DFT (r2SCAN) predicts that Cu2Ge in I4/mmm has a volume of 13.2 Å³/atom.
DFT (r2SCAN) predicts that hexagonal intermetallic Mg3Ir2PtIn3 in P-62m, #189 has a volume of 17.7 Å³/atom.
r2SCAN+rVV10 gives triclinic C5H16CrN2O4 in P-1, #2 a volume of 7.8 Å³/atom.
DFT (r2SCAN) gives Y2MgRh5B2 in P4/mbm a volume of 14.5 Å³/atom.
DFT (r2SCAN) predicts that hexagonal scandium rhodium germanide ScRh6Ge4 in P-6m2, #187 has a volume of 15.1 Å³/atom.
r2SCAN+rVV10 gives monoclinic potassium sodium arsenide K2NaAs2 in C2/c, #15 a volume of 30.6 Å³/atom.
r2SCAN+rVV10 predicts that monoclinic yttrium bismuth sulfide YBiS3 in P21/m, #11 has a volume of 25.8 Å³/atom.
r2SCAN+rVV10 gives C16H26B2N2O8 in P1 a volume of 8.3 Å³/atom.
r2SCAN+U+rVV10 predicts that trigonal potassium cadmium chromium chloride KCdCrCl6 in P-31c, #163 has a volume of 26.9 Å³/atom.
r2SCAN+U gives orthorhombic cerium hafnium oxide Ce3HfO7 in Cmcm, #63 a volume of 14.6 Å³/atom.
Experiment gives CsMo3Br3Cl4 (P31c) a volume of 29.28 Å³/atom (diffraction). r2SCAN+U+rVV10 predicts that CsMo3Br3Cl4 in P-31c has a volume of 29.0 Å³/atom.
DFT (r2SCAN) gives tetragonal intermetallic MnCoAl2 in I4/mmm, #139 a volume of 12.5 Å³/atom.
DFT (r2SCAN) gives tetragonal intermetallic Th4Fe13Sn5 in P4/mbm, #127 a volume of 18.8 Å³/atom.
DFT (r2SCAN) predicts that CaCoRuP2 in I-4m2 has a volume of 16.0 Å³/atom.
r2SCAN+rVV10 predicts that trigonal potassium silver technetium bromide KAgTcBr6 in P-31c, #163 has a volume of 31.7 Å³/atom.
r2SCAN+rVV10 gives trigonal lead europium iodide PbEu3I8 in P3m1, #156 a volume of 43.2 Å³/atom.
DFT (r2SCAN) gives cubic intermetallic WCr4Ir in F-43m, #216 a volume of 12.5 Å³/atom.
Experiment gives KCrO2 (R-3m) a volume of 11.97 Å³/atom (diffraction). r2SCAN+U gives hexagonal potassium chromite in P63/mmc, #194 a volume of 12.0 Å³/atom.
DFT (r2SCAN) gives K2ZnPd2O6 in C2/m a volume of 13.6 Å³/atom.
DFT (r2SCAN) predicts that monoclinic intermetallic Sr8Zn2In in C2/m, #12 has a volume of 41.3 Å³/atom.
r2SCAN+U predicts that tetragonal Ca2La2CuTi3O12 in P4/mmm, #123 has a volume of 12.4 Å³/atom.
r2SCAN+rVV10 predicts that TlCeSe2 in R-3m has a volume of 31.0 Å³/atom.
r2SCAN+U predicts that rhombohedral NiSb3(PO4)6 in R3, #146 has a volume of 12.9 Å³/atom.
DFT (r2SCAN) gives rhombohedral Sr7ZrSi6O21 in R-3, #148 a volume of 14.5 Å³/atom.